Simulation summary

DFT-PBE run on NaW7 [P-4m2], -1.5% biaxial strain in the (110) plane finished: volume = 16.3 Å³ per atom
MACE-MPA-0 (machine-learned potential) run on Ti3CN2 [I4/mmm] finished: volume = 9.8 Å³ per atom
vdW-DF-C09 run on Bi2Te3-type diindium tritelluride [R-3m] finished: volume = 30.6 Å³ per atom; vs measured: In2Te3 (F-43m): volume = 35.18 Å³/atom (diffraction)
PBE+D3(BJ) run on W4S7Se [Pm], biaxially strained by -2.4% in the (001) plane finished: volume = 17.0 Å³ per atom